First-principles data

| Crystal | Symmetry | Case | expt. | Theory | Remark | Result |
|---|---|---|---|---|---|---|
| MoAg | Cmmm | - | - | DFT-LDA | doubtful: it includes the strain energy of another functional's geometry | formation energy per atom 0.45 eV atom⁻¹ |
| otavite (CdCO3) | R-3c | - | - | RPBE | - | reciprocal of the direction-averaged inverse hole effective mass 2.012 m₀ |
| TiAlSb$_2$ | P-4m2 | - | - | DFT (PBE) | - | net magnetic moment μ 0.24 μB per atom |
| Li$_2$NiMn$_3$O$_8$ | R-3m | - | LiNi0.5Mn1.5O4 (P4332): ordered moment = 2.8 μB (for Mn, at 5 K, by neutron diffraction, on a powder) | DFT-LDA | not the ground state | largest atomic spin magnetic moment 2.568 μB |
| Y$_3$InN$_4$ | R-3m | +2.4% biaxial strain in the (0001) plane, other dimensions held | - | DFT (PBE) | - | mean nearest-neighbor separation 2.458 angstrom; smallest first-neighbour distance of yttrium 2.438 angstrom; maximum distance from Y to its first-shell neighbors 2.493 angstrom |
| SnCO$_4$ | Cc | - | - | RPBE | doubtful: it relaxed to a cell whose proportions differ from the given one's by over 8% | reciprocal of the direction-averaged inverse hole effective mass 7.180 m₀ |
| SnTe$_2$ | P6$_3$mc | - | - | r2SCAN+rVV10 | - | N(E) within ~0.2 eV of E$_F$ 0.425 states/eV per atom |
| AgCu$_2$In | F-43m | at 6 GPa | - | DFT (r2SCAN) | - | cell volume per atom 14.8 Å³/atom |
| Li$_6$CdO$_4$ | P4$_2$/nmc | - | - | MACE-MPA-0 (machine-learned potential) | - | VRH shear modulus G 42.02 GPa; E$_{VRH}$ 107.5 GPa; elastic stiffness c11 132.9 GPa; elastic stiffness c12 73.39 GPa; elastic stiffness c13 38.89 GPa; elastic stiffness c33 160.2 GPa |
| CsKTeCl$_6$ | F-43m | +4.5% biaxial strain in the (111) plane, other dimensions held | - | vdW-DF-C09 | - | electron effective mass m* 0.59 m₀ |
| TiSiN$_2$O | Cc | at 8 GPa | - | DFT (PBEsol) | - | cell volume per atom 12.4 Å³/atom |
| Cu$_2$ZnZrS$_4$ | I-4 | - | - | revPBE | - | minimum optical phonon frequency ω$_{min}$ at the Γ point (imaginary modes negative) 66.70 1/cm |
| wurtzite InAs | P6$_3$mc | - | InAs (F-43m): Young's modulus = 74 GPa; InAs (zincblende, F-43m): shear modulus = 31.4 GPa (isotropic polycrystal average) | PW91 | doubtful | VRH shear modulus G 23.90 GPa; E$_{VRH}$ 61.59 GPa; elastic stiffness c11 82.82 GPa; elastic stiffness c12 36.64 GPa; elastic stiffness c13 25.38 GPa; elastic stiffness c33 96.04 GPa |
| CdHgSTe | Pmm2 | - | - | PBE+D4 | without LO-TO splitting | highest Γ-point phonon frequency 243 1/cm |
| WMoTe4 | - | sheet, +1% biaxial strain in its plane | - | optB86b-vdW | - | E$_{vac}$ − E$_{VBM}$ 5.00 eV |
| B2 CoAl | - | -0.5% biaxial strain in the (110) plane | unstrained CoAl (B2, Pm-3m): density = 6.14 g/cm³ (from lattice parameters) | DFT (PBE) | - | crystallographic density D$_x$ 6.195 g/cc; mean nearest-neighbor separation 2.458 angstrom; smallest first-neighbour distance of aluminum 2.458 angstrom; maximum distance from Al to its first-shell neighbors 2.470 angstrom; strain along the (110) plane normal 0.269 % |
| TlV$_2$CrF$_{11}$ | C2/m | - | - | PBE+U | - | a-axis lattice constant 8.899 angstrom; b-axis length 6.881 angstrom; c 7.460 angstrom; β (conventional cell) 113.3 deg |
| ordered In$_{0.5}$Al$_{0.5}$As$_{0.5}$Sb$_{0.5}$ | R3m | - | - | DFT (PBE) | - | cell volume per atom 29.9 Å³/atom |
| ordered Zr$_{0.2}$Hf$_{0.8}$N | Immm | - | - | SCAN | - | calculated electronic band gap 0.00 eV |
| diamond cubic Si | Fd-3m | - | highest zone-centre phonon = 521 cm⁻¹ (at room temperature, by Raman spectroscopy) | DFT (PBE) | without LO-TO splitting | highest Γ-point phonon frequency 503 1/cm |
| rock-salt SrTe | Fm-3m | - | - | SCAN | - | reciprocal of the direction-averaged inverse hole effective mass 0.380 m₀ |
| ordered AgCl$_{0.75}$Br$_{0.25}$ | P4/mmm | - | - | TPSS | - | calculated electronic band gap 0.22 eV |
| ordered In$_{0.5}$Ga$_{0.5}$N | R3m | -3.6% biaxial strain in the (0001) plane | - | DFT (PBE) | - | a-axis lattice constant 3.272 angstrom; c 17.05 angstrom; crystallographic density D$_x$ 6.698 g/cc; mean nearest-neighbor separation 1.990 angstrom; smallest first-neighbour distance of gallium 1.930 angstrom; maximum distance from Ga to its first-shell neighbors 1.998 angstrom |
| Na$_2$ZnPbO$_4$ | C222$_1$ | - | - | DFT (PBEsol) | - | formation energy per atom -1.31 eV atom⁻¹ |
| SnPt3S6Se2 | P3m1 | - | - | DFT (PBEsol) | doubtful: it includes the strain energy of another functional's geometry | formation energy per atom -0.43 eV atom⁻¹ |
| Be3CdS3Se | R3m | - | - | DFT (PBEsol) | - | formation energy per atom -0.81 eV atom⁻¹ |
| NiSb$_2$F$_{12}$ | I-42d | - | - | DFT (r2SCAN) | - | net magnetic moment μ 0.13 μB per atom |
| NbMoS$_3$Se | - | 2D slab, -0.75% uniaxial strain along a shortest lattice vector | - | DFT (PBEsol) | - | calculated electronic band gap 0.00 eV |
| W$_6$PtAl | Pm-3 | - | - | LAK | - | N(E) within ~0.2 eV of E$_F$ 0.351 states/eV per atom |
| CoRh | P-6m2 | - | - | MACE-MPA-0 (machine-learned potential) | - | B$_0$ 226 GPa |
| BiS2 | C2/m | - | - | r2SCAN+D4 | - | cell volume per atom 24.1 Å³/atom |
| LiZnVF$_6$ | P4$_2$nm | - | - | PBE+U | - | net magnetic moment μ 0.22 μB per atom |